DFT results

compound  symmetry  system  functional  volume [Å³ per atom]  observed
monoclinic In₅AlP₆  Cm  -3% uniaxial strain along [001]  DFT-PBEsol  24  -
monoclinic Ca₂BiTaO₆  P2₁/c  at 4 GPa  DFT-PBEsol  13  -
monoclinic CuNi₂O₃  C2/m  -2.4% uniaxial strain along [001]  SevenNet-l3i5 (machine-learned potential)  9  -
Ge2ZrTiO6  Fm-3m  -  DFT-PBEsol  12  -
Hf2ZrSnSe8  P2/m  -  PBE+D3(BJ)  25  -
tetragonal CaZnF₄  P4/mmm  -  DFT (LDA)  11  CaZnF4 (I41/a): volume = 13.00 Å³/atom (diffraction)
Li4TeO5  P-1  -1.5% biaxial strain in the (010) plane  DFT-PBEsol  9  unstrained Li4TeO5 (P-1): volume = 9.12 Å³/atom (diffraction)
rhombohedral TaNbCN  R3m  -  DFT-PBE  11  -
monoclinic SnGe₅N₈  Pm  -3.6% biaxial strain in the (001) plane  DFT-PBEsol  12  -
hexagonal WMoO₆  P6/mmm  -  PET-OMAD-S (machine-learned potential)  15  -
hexagonal WSTe  P6̄m2  -  DFT (LDA)  20  -
GdYSi4  I-4m2  -  DFT-PBEsol  19  -